{"formula": "monoclinic Nb3WS3Se4Te", "sg": "Cm, #8", "xc": "DFT (LDA)", "average volume per atom [Å3/atom]": 20.6}
{"formula": "orthorhombic TiMoSi4", "sg": "F222, #22", "xc": "r2SCAN+rVV10", "average volume per atom [Å3/atom]": 13.6}
{"formula": "monoclinic Sc4Fe3CoRh4", "sg": "P2/m, #10", "xc": "DFT-PBE", "average volume per atom [Å3/atom]": 15.4}
{"formula": "tetragonal SrHfO3", "sg": "I4/mcm, #140", "xc": "DFT-PBEsol", "average volume per atom [Å3/atom]": 13.4}
{"formula": "rhombohedral ordered Mg0.75Zn0.25Sn0.5Si0.5O3", "sg": "R3, #146", "xc": "MACE-MPA-0+D3(BJ) (machine-learned potential)", "average volume per atom [Å3/atom]": 10.2}
{"formula": "TiVO4", "sg": "Cmmm", "xc": "DFT-PBEsol", "average volume per atom [Å3/atom]": 10.0}
{"formula": "ZnSe", "measured": "volume = 22.76 Å³/atom (diffraction)", "xc": "rev-vdW-DF2", "average volume per atom [Å3/atom]": 23.5}
{"formula": "orthorhombic ordered Mg0.5Cd0.5S0.25Se0.25Te0.5", "sg": "Pmm2, #25", "xc": "DFT-PBEsol", "average volume per atom [Å3/atom]": 29.3}
{"formula": "bcc In", "measured": "In (I4/mmm): volume = 26.02 Å³/atom (diffraction)", "xc": "MS2", "average volume per atom [Å3/atom]": 25.4}
{"formula": "polar orthorhombic ZrO2", "measured": "volume = 11.28 Å³/atom (diffraction)", "xc": "rigid-ion Morse (force field)", "average volume per atom [Å3/atom]": 11.4}
{"formula": "Ga4AlP5", "sg": "Imm2", "xc": "DFT-PBE", "average volume per atom [Å3/atom]": 20.9}
{"formula": "orthorhombic ordered W0.5Mo0.5Te2", "sg": "Pmma, #51", "xc": "DFT (LDA)", "average volume per atom [Å3/atom]": 24.4}